Ti2PbBaO6 (P4/mmm) was studied in PBEsol, where its atomic volume equals 12.3 Å³ per atom. Within r2SCAN, W2TeO9 (P4/mmm) is found to have an atomic volume of 13.6 Å³ per atom. Within PBEsol, Ge3Si7 (Imm2) is found to have an atomic volume of 20.8 Å³ per atom. AsSb3Se2Te4 (R3m) was studied in PBE+D3(BJ), where its atomic volume equals 28.3 Å³ per atom. Al2GaPAs2 (P3m1) (uniaxial strain ε = +0.5% along [0001]) was studied in SevenNet-l3i5 (machine-learned potential), where its atomic volume equals 22.6 Å³ per atom. Rh was studied in PW91, where its atomic volume equals 14.1 Å³ per atom. Experiment gives it a volume of 13.75 Å³/atom (diffraction). PtK2C2 (P-3m1) (uniaxial strain ε = +2% along [11-20]) was studied in PET-OMat-S (machine-learned potential), where its atomic volume equals 24.8 Å³ per atom. Within PET-OMat-S (machine-learned potential), LaAgAu (P-6m2) is found to have an atomic volume of 24.7 Å³ per atom.